| formula | symmetry | case | lab value | method | remark | result |
|---|---|---|---|---|---|---|
| Rb$_2$SeBr$_4$ | I4/mmm, tetragonal | -1% (110) biaxial strain | - | r2SCAN | - | calculated lowest direct band-gap energy E$_{dir}$ 2.137 eV |
| β-beryllium oxide | - | - | BeO (P63mc): bulk modulus = 228 GPa | PBEsol | - | bulk modulus 204 GPa |
| In$_4$As$_3$Bi | Amm2, orthorhombic | - | - | r2SCAN | - | lowest optical phonon frequency at Γ (imaginary shown as negative) 24.52 cm^-1 |
| Cs$_2$TlVSe$_4$ | I$\bar{4}$2m, tetragonal | under an applied pressure of 1 GPa | - | GW (G₀W₀@r2SCAN) | - | calculated lowest direct band-gap energy E$_{dir}$ 3.142 eV |
| Ga9NAs8 | P31m | +0.8% biaxial strain in the (10-10) plane | - | r2SCAN | - | E(ε) − E(0) 1.311 meV/atom; average of the two in-plane principal stresses (tension taken as positive) 1.287 GPa |
| indium tantalate (InTaO$_4$) | C2/m, monoclinic | uniaxial strain ε = +0.75% along [010] | - | r2SCAN | - | E(ε) − E(0) 0.577 meV/atom; σ (uniaxial, tension positive) 1.728 GPa |
| Li2CdIn | F-43m | on the lattice of Li2IrIn | - | PBEsol | - | mean density of states in a window of roughly ±0.2 eV centred on E$_F$ 0.212 states/eV per atom; average Fermi velocity 12.08 10⁵ m/s; direction-averaged Drude plasma frequency 7.421 eV; direction-averaged ρλ 11.03 10⁻¹⁶ Ω m² |
| Zr$_5$Cr | P4/mmm, tetragonal | - | - | PET-OMat-S (machine-learned potential) | - | bulk modulus 88 GPa |
| RbY2InS4 | P-6m2 | +2% biaxial strain in the (11-20) plane | - | PBEsol | - | mean atomic volume 26.1 A^3/atom |
| FrAlS$_2$ | C2/c, monoclinic | - | - | r2SCAN+rVV10 | - | E$_f$ -1.59 eV/atom |
| Ga$_2$S$_2$Te | I4$_1$md, tetragonal | - | - | r2SCAN | - | lattice constant a 7.139 Å; c lattice constant 10.23 Å; mass density 4.220 g cm⁻³; mean nearest-neighbour (NN) spacing 2.350 Å; mean Te–neighbor distance (2 nearest neighbors) 2.561 Å |
| Mg$_3$Mn$_2$HgSe$_6$ | P3m1, trigonal | - | - | PBEsol | not the ground state | hole effective mass (harmonic mean over directions) 0.479 mₑ |
| SrPdO$_3$ | P6$_3$22, hexagonal | - | - | PBEsol | - | lowest optical phonon frequency at Γ (imaginary shown as negative) 43.15 cm^-1; mean high-frequency relative permittivity 5.147; static refractive index n(0) averaged over directions 2.269; birefringence (n$_e$ − n$_o$) 0.694 |
| YZr2Ni2 | I4/mmm | on the lattice of YTa2Ni2 | - | MACE-MPA-0 (machine-learned potential) | without LO-TO splitting | highest-frequency Γ mode without LO–TO splitting 310 cm^-1 |
| YScGe$_2$ | Amm2, orthorhombic | - | - | MACE-MPA-0 (machine-learned potential) | - | bulk modulus 81 GPa |
| Sc$_2$CuPdAl$_2$ | C2/m, monoclinic | - | - | r2SCAN | - | lowest optical phonon frequency at Γ (imaginary shown as negative) 101.5 cm^-1 |
| perovskite lanthanum lutetium oxide | - | +2% equibiaxial strain in (001), other strain components zero | LaLuO3 (Pnma): optical gap = 5.6 eV (at an unstated temperature, on a single crystal) | HSE06 | - | calculated energy gap 6.16 eV |
| aluminum monoxycarbide (Al$_2$CO) | P$\bar{4}$m2, tetragonal | - | - | PBEsol | - | C$_{13}$ 123.6 GPa; C$_{33}$ 160.7 GPa; C$_{44}$ 133.4 GPa; polycrystalline Poisson's ratio ν (Hill average) 0.253; longitudinal sound speed in the polycrystalline material 9.551 km s⁻¹; transverse sound velocity v$_t$ of the polycrystalline aggregate 5.492 km s⁻¹ |
| ScTiZr$_6$Cu$_4$ | I4mm, tetragonal | - | - | PBEsol | - | lowest optical phonon frequency at Γ (imaginary shown as negative) 74.88 cm^-1 |
| CN | Pnnm, orthorhombic | uniaxial strain ε = -0.5% along [010] | - | HSE06 | - | d$_{max}$ from C to its first coordination shell 1.578 Å; average Poisson strain 0.080 % |
| ordered Hg$_{0.2}$Zn$_{0.8}$Te | R3m, rhombohedral | - | - | r2SCAN | without LO-TO splitting | highest-frequency Γ mode without LO–TO splitting 195 cm^-1 |
| Ag$_4$S$_3$O$_3$ | P1, triclinic | +2% equibiaxial strain in (100), other strain components zero | - | r2SCANh | doubtful | calculated lowest direct band-gap energy E$_{dir}$ 0.825 eV |
| MgYCu$_2$ | Fm$\bar{3}$m, cubic | - | - | PBEsol | without LO-TO splitting | highest-frequency Γ mode without LO–TO splitting 239 cm^-1 |
| Fe5W3 | R32 | - | - | HSE06 | - | lowest optical phonon frequency at Γ (imaginary shown as negative) 101.8 cm^-1 |